Simulation summary

crystal  space group  case  measured  functional  calculated energy gap [eV]
(100)-oriented yttrium tantalate surface  I41md  10.4 Å thick film  YTaO4 (P2/c): optical gap = 5.1 eV (at an unstated temperature, from absorption and luminescence, on a powder)  hybrid DFT (HSE06)  4.3
(110)-oriented Ge1 In2 surface  Fm-3m  9.5 Å thick film  -  WC  0.0
(001)-oriented Cu5 Pt4 surface  I4/mmm  5.7 Å thick film  -  r²SCAN+SOC  0.0
(100)-oriented Cu2 Hf1 Si2 surface  I4/mmm  3.7 Å thick film  -  hybrid DFT (HSE06)  0.0